DFT results

DFT-LDA predicts that Pt3 Se4 Te2 (space group P$\bar{3}$m1, #164) has a calculated band gap of 0.00 eV. DFT (r2SCAN) gives ordered Ge$_{1.5}$Si$_{1.5}$N$_4$ (space group P31c, #159) (+1% biaxial strain in the (0001) plane) a hole mass (harmonic mean over directions) of 1.349 m_e, an energy relative to the unstrained cell of 2.880 meV/atom and a mean in-plane stress, positive in tension of 4.373 GPa. Experiment gives Cd0.5Zn0.5S0.5Se0.5 (wurtzite, P63mc) a band gap of 2.45 eV (film, 300 K, optical transmission). LDA (VWN) gives ordered Cd$_{0.5}$Zn$_{0.5}$S$_{0.5}$Se$_{0.5}$ (space group Pmm2, #25) a calculated smallest direct gap of 0.768 eV. SevenNet-l3i5 (machine-learned potential) gives Al3 Lu1 O6 (space group R3, #146) a lowest optical phonon at the zone centre (negative if imaginary) of 158.9 cm⁻¹. PET-OMat-S (machine-learned potential) gives Ti4Al3Ru (space group Im-3m) a volume of 15.8 Å³ per atom. PET-OMat-S (machine-learned potential) predicts that Co1 Fe7 Ni5 Pt1 (space group P4mm, #99) has a bulk modulus of 132 GPa. DFT (r2SCAN) gives Mn2CoNi (space group Pmmm) a net magnetic moment of 0.32 μB per atom. GFN1-xTB (tight binding) predicts that ordered Si$_{0.5}$Ge$_{0.5}$ (space group P2$_1$/m, #11) (-1% biaxial strain in the (001) plane) (remark: doubtful: the gap is so narrow that the bands may be inverted) has a mean electron effective mass of 0.39 electron masses. PBE+U predicts that Cs3Rb5MnO6 (space group Cc) has a net magnetic moment of 0.20 μB per atom. DFT (PBE) predicts that a nanosheet of Ge1 S1 Sb2 Te3 (+3% uniaxial strain in its plane, at right angles to a shortest lattice vector) (remark: doubtful: the k-points may have missed a band edge, or a crossing of bands) has a hole mass (harmonic mean over directions) of 0.273 m_e. rigid-ion Morse (force field) predicts that Co1 Ni1 O2 (space group P2/m, #10) (+1.6% biaxial strain in the (100) plane) (remark: doubtful) has an energy relative to the unstrained cell of 5.142 meV/atom and a mean in-plane stress, positive in tension of 5.380 GPa. DFT (PBE) gives Co2 Ir1 Ru1 (space group C2/m, #12) a density of states within about 0.2 eV of the Fermi level of 1.449 states/eV per atom, a mean Fermi velocity of 3.310 10⁵ m/s, a spin polarisation near the Fermi level of -8.51 % and a largest spin moment on one atom of 1.210 μB.